[DFT-HSE06] Pb2SSe in Pmmm: computed widest gap near the Fermi level = 0.766 eV, computed gap between filled and empty levels = 0.766 eV; vs measured: PbS0.5Se0.5 (alloy, Fm-3m): band gap 0.33 eV (300 K)
[SCAN0] SeS in P1, Sb substituting for Se (site 1 of 3), 1 in 12 (remark: doubtful: a missing or small moment may come from starting with too little spin, or none): computed widest gap near the Fermi level = 1.529 eV, computed gap between filled and empty levels = 0.000 eV, net spin moment of the cell = 0.000 μB, largest spin moment on one atom = 0.000 μB